DFT results

crystal  space group  method  volume [Å³/atom]  experimental value
Ca$_{2}$MgPt$_{3}$Ge$_{4}$  P$\bar{4}$m2  r²SCAN  19  -
KScVCl$_{6}$  P$\bar{3}$1c  r2SCAN+U+rVV10  27  -
NbNiPd  Pmmn  r²SCAN  14  -
LiAc$_{3}$Fe$_{2}$O$_{9}$  P$\bar{3}$m1  r2SCAN+U  12  -
K$_{3}$PaU$_{3}$S$_{8}$  R$\bar{3}$m  r2SCAN+rVV10  28  -
C$_{6}$H$_{6}$N$_{4}$NiS$_{2}$  P2$_{1}$2$_{1}$2$_{1}$  r2SCAN+rVV10  12  volume 13.13 Å³/atom (293 K, diffraction)
Ca$_{2}$TiRh$_{5}$B$_{2}$  P4/mbm  r²SCAN  14  -
C$_{10}$H$_{8}$Cl$_{2}$N$_{2}$S$_{2}$Si  P$\bar{1}$  r2SCAN+rVV10  12  -
Ti$_{6}$PtSe$_{2}$  P$\bar{6}$2m  r²SCAN  16  -
MgPtZn$_{2}$  Fm$\bar{3}$m  r²SCAN  15  -
YNi$_{4}$B$_{2}$  P4$_{2}$/mnm  r²SCAN  11  -
ZrTeSe  P3m1  r2SCAN+rVV10  28  -
La$_{2}$NiPdSb$_{2}$  P$\bar{6}$m2  r²SCAN  25  -
Pu$_{7}$PBr$_{12}$  R$\bar{3}$  r2SCAN+U  35  -
Y$_{2}$Pt$_{3}$Al$_{5}$  Cmc2$_{1}$  r²SCAN  18  -
U$_{6}$Ni  I4/mcm  r²SCAN  19  volume 20.01 Å³/atom (diffraction)
Ba$_{2}$CaIn$_{2}$Bi$_{4}$  C2/m  r2SCAN+rVV10  35  -
Ag$_{5}$In$_{2}$Ga$_{2}$  C2/m  r²SCAN  19  -
VCr$_{2}$Ru  F$\bar{4}$3m  r²SCAN  13  -
Rb2Np3IrO12  P1  r2SCAN+U  18  -
SrHfCl$_{6}$  R$\bar{3}$  r2SCAN+rVV10  28  -
Mn5Si  Amm2  r²SCAN  13  -
NaLiCeSe$_{3}$  P2$_{1}$/m  r2SCAN+rVV10  24  -
Mn$_{2}$NiGaC  P4/mmm  r²SCAN  12  -